DFT (r2SCAN) predicts that MgPb3Se3Te in Pmm2, No. 25 has an onset energy of strong light absorption (abs. coeff. 10/μm) of 1.703 eV, a reflectivity at 589 nm of 46.20 %, an optical constant n at 589 nm of 4.945, an extinction coefficient at 589 nm of 1.192, an optical constant n at 193 nm of 1.202 and an extinction coefficient at 193 nm of 1.588.
DFT (r2SCAN) predicts that the Ba-Sr-Ca compound BaSr4Ca in Amm2, No. 38 has a ΔH_f of 0.0 eV atom⁻¹.
vdW-DF3-opt1 gives the hafnium zirconium boride HfZrB in C2/m, No. 12 a density of states N(E) averaged over approximately E_F ± 0.4 eV of 0.617 states/eV per atom.
hybrid DFT (HSE06) gives WAlGe in I4mm a calculated energy gap of 0.0 eV.
DFT (PBEsol) predicts that MgZnSe2 in P-6m2 has a Voigt–Reuss–Hill shear modulus of 17.50 GPa, a VRH-averaged elastic modulus E of 47.62 GPa, a single-crystal elastic constant C11 of 85.88 GPa, a single-crystal elastic constant C12 of 65.04 GPa, a single-crystal elastic constant C13 of 35.42 GPa and a single-crystal elastic constant C33 of 76.74 GPa.
PBEsol+DMFT predicts that the Fe-Co-Pt compound Fe4Co3Pt in I4/mmm, No. 139 has a largest lasting magnetic moment of any d shell in the paramagnetic regime of 2.227 Bohr magnetons and a largest instantaneous d-shell moment m_inst of 2.584 Bohr magnetons.
OFR2 predicts that RbCrSe2 in R-3m (on the lattice of CsCrSe2) has a maximum atom-resolved spin moment of 3.095 Bohr magnetons.
GAM predicts that the strontium nickel oxide Sr3NiO4 in R-3c, No. 167 (constrained to the Ba3NiO4 lattice) has a maximum atom-resolved spin moment of 1.297 Bohr magnetons.
DFT (r2SCAN) gives Al7PAs2Sb4 in R3m, No. 160 (pressurized to 6 GPa) a calculated energy gap of 0.7 eV.
In experiments on CH6BF4N3 (R3m) at ambient pressure, a = 7.452, c = 9.105 Å (diffraction). HSE06+D3 gives CH6BF4N3 in R3m, No. 160 (pressurized to 4 GPa) a lattice parameter a of 7.215 Å, a lattice parameter c of 7.684 Å, a mass per unit volume of 2.112 g/cm3, an average nearest-neighbor distance of 1.156 Å, a shortest center-to-vertex distance in the F coordination polyhedron of 1.381 Å and a longest F–neighbour distance in the first coordination sphere of 1.403 Å.
hybrid DFT (HSE06) gives the sodium tantalum niobium oxide Na2TaNbO6 in R3, No. 146 a calculated energy gap of 4.3 eV.
DFT (r2SCAN) gives Ta7Fe in I4/mmm a density of states N(E) averaged over approximately E_F ± 0.2 eV of 0.849 states/eV per atom.
hybrid DFT (HSE06) gives InAl4As4Sb in R3m, No. 160 (+1% biaxial strain parallel to (0001)) a lattice parameter a of 4.183 Å, a lattice parameter c of 50.58 Å, a mass per unit volume of 4.187 g/cm3, an average nearest-neighbor distance of 2.501 Å, a shortest center-to-vertex distance in the As coordination polyhedron of 2.447 Å and a longest As–neighbour distance in the first coordination sphere of 2.643 Å.
DFT (PBEsol) predicts that the gadolinium nickel oxide GdNiO2 in P4/mmm, No. 123 has a single-crystal elastic constant C12 of 170.4 GPa, a single-crystal elastic constant C13 of 72.13 GPa, a single-crystal elastic constant C33 of 266.8 GPa, a single-crystal elastic constant C44 of 50.61 GPa, a maximum atom-resolved spin moment of 6.850 Bohr magnetons and a Hill-averaged Poisson ratio of 0.304.
PET-OMAD-S (machine-learned potential) gives the lanthanum platinum phosphide La2Pt8P in Amm2, No. 38 a ΔH_f of -0.9 eV atom⁻¹.
r2SCAN+D3(BJ) predicts that PN2F5 in Immm (remark: doubtful: two programs disagree under rev-vdW-DF2) has a ΔH_f of -2.0 eV atom⁻¹.